First-principles data

Compound & Symmetry & System & measured & Theory & Remark & Result \\
\hline
AlZr4AsN2 & P-6m2 & - & - & DFT-r2SCAN & - & ρ 6.348 g/cm^3; average nearest-neighbor distance 2.433 angstrom; lattice parameter along the a axis 3.349 angstrom; c-axis length 13.32 angstrom; mean Zr-site bond distance (CN = 3) 2.296 angstrom \\
LaY2Rh3C6 & C2 & - & - & SevenNet-l3i5 (machine-learned potential) & - & bulk modulus K 135 GPa \\
hcp Co & P63/mmc & - & volume = 11.08 Å³/atom (diffraction) & HISS & doubtful: it relaxed to a cell whose proportions differ from the given one's by over 8% & volume 12.3 Å³ per atom \\
chalcostibite CuSbS2 & Pnma & uniaxial [100] strain of +2.4% & unstrained CuSbS2 (Pnma): volume = 20.69 Å³/atom (diffraction) & DFT-PBEsol & - & volume 20.3 Å³ per atom \\
ordered HfSn0.5Ge0.5O4 & I-4m2 & - & - & DFT-PBEsol & - & electron effective mass 0.41 m_0 \\
Pt3PdIr4 & I4/mmm & - & - & DFT (LDA) & doubtful: it includes the strain energy of another functional's geometry & E_f 0.12 eV per atom \\
ordered CuS0.25Se0.25Te0.5 & P3m1 & biaxial ε∥ = +1%, (10-10) plane & - & HISS+SOC & - & electronic density of states near the Fermi level (within about 0.2 eV) 0.562 states/eV per atom \\
La3GeSe2 & C2/m & - & - & DFT-HSE06 & - & volume 29.2 Å³ per atom \\